Computed values

* BaSnO2 in P4mm: rVV10 (remark: doubtful) electron effective mass m* 0.71 m₀
* rutile germania in P42/mnm, #136, (001)-plane biaxial strain: +1%, cell clamped out of plane: DFT (PBEsol) static k value 14.9 [measured: unstrained GeO2 (P42/mnm): static permittivity 14.5 (single crystal, in the basal plane, infrared reflectance)]